DFT (r2SCAN) gives SrIn$_2$P$_2$ (space group R$\bar{3}$m, rhombohedral) a length of lattice vector a of 4.129 Å, a c of 26.86 Å, a D$_{calc}$ of 4.762 g/cc and a nearest-neighbor distance averaged over all atoms of 2.728 Å.

r²SCAN+D3(BJ) gives C$_5$H$_3$ClN$_2$O$_2$ (space group P1, triclinic) (remark: doubtful) a length of lattice vector a of 3.710 Å. In the lab, it shows a = 3.76, b = 5.864, c = 7.019 Å (single crystal, 100 K, single-crystal X-ray diffraction, on the paper's own axes).

DFT (PBEsol) predicts that V$_4$Pd (space group Fmmm, orthorhombic) has a length of lattice vector a of 3.062 Å, a b-axis lattice constant of 4.244 Å, a c of 20.43 Å, a D$_{calc}$ of 7.761 g/cc and a nearest-neighbor distance averaged over all atoms of 2.511 Å.

DFT (r2SCAN) gives Li$_2$YSbTe$_4$ (space group P2/m, monoclinic) a length of lattice vector a of 7.486 Å, a b-axis lattice constant of 4.340 Å, a c of 7.563 Å, a D$_{calc}$ of 5.274 g/cc, a nearest-neighbor distance averaged over all atoms of 3.059 Å and a conventional unit-cell parameter β of 109.6 degrees.

DFT (r2SCAN) gives HfZrNi$_4$B$_4$ (space group Cmmm, orthorhombic) a length of lattice vector a of 4.833 Å, a b-axis lattice constant of 8.723 Å, a c of 4.834 Å, a D$_{calc}$ of 8.925 g/cc, a nearest-neighbor distance averaged over all atoms of 2.082 Å and a d$_{min}$(B–first shell) of 1.769 Å.

DFT (PBEsol) gives NaTlSe$_2$ (space group P$\bar{6}$m2, hexagonal) a length of lattice vector a of 4.670 Å, a c of 5.917 Å, a D$_{calc}$ of 5.725 g/cc and a nearest-neighbor distance averaged over all atoms of 2.791 Å.

DFT (r2SCAN) predicts that tetragonal SiS2 (space group I-42d) (+1.5% uniaxial strain along [110]) has a length of lattice vector a of 5.592 Å, a c of 8.618 Å, a D$_{calc}$ of 2.273 g/cc, a nearest-neighbor distance averaged over all atoms of 2.136 Å, a d$_{min}$(Si–first shell) of 2.136 Å and a longest Si–neighbour distance in the first coordination sphere of 2.137 Å. Measurements on unstrained SiS2 (I-42d) find a = 5.42, c = 8.718 Å (X-ray diffraction). Measurements on unstrained SiS2 (orthorhombic, Ibam) find a density of 2.04 g/cm³.

DFT (r2SCAN) gives NbMoRuC (space group P$\bar{6}$m2, hexagonal) a length of lattice vector a of 3.024 Å, a c of 13.45 Å, a D$_{calc}$ of 9.413 g/cc and a nearest-neighbor distance averaged over all atoms of 2.283 Å.

DFT (r2SCAN) gives YAgSSe (space group Cmm2) (+0.75% uniaxial strain along [010]) a length of lattice vector a of 9.180 Å, a b-axis lattice constant of 9.755 Å, a c of 4.157 Å, a D$_{calc}$ of 5.492 g/cc, a nearest-neighbor distance averaged over all atoms of 2.685 Å and a d$_{min}$(Ag–first shell) of 2.647 Å.

DFT (r2SCAN) predicts that InGaAl₂N₄ (space group P-42m, no. 111) ((001)-plane biaxial strain: +1%) has a length of lattice vector a of 4.604 Å, a c of 4.505 Å, a D$_{calc}$ of 5.122 g/cc, a nearest-neighbor distance averaged over all atoms of 1.950 Å, a d$_{min}$(In–first shell) of 2.120 Å and a longest In–neighbour distance in the first coordination sphere of 2.120 Å.

DFT (r2SCAN) predicts that FrAuS (space group Cmcm, orthorhombic) has a length of lattice vector a of 7.211 Å, a b-axis lattice constant of 8.666 Å, a c of 6.883 Å, a D$_{calc}$ of 6.981 g/cc, a nearest-neighbor distance averaged over all atoms of 2.758 Å and an average bond length from S to its 2 closest atoms of 2.321 Å.

DFT (r2SCAN) predicts that NaAuBaTeSe (space group P2, monoclinic) (-2.4% uniaxial strain along [010]) has a length of lattice vector a of 7.780 Å, a b-axis lattice constant of 5.056 Å, a c of 8.674 Å, a D$_{calc}$ of 5.699 g/cc, a nearest-neighbor distance averaged over all atoms of 2.753 Å and a d$_{min}$(Na–first shell) of 3.014 Å.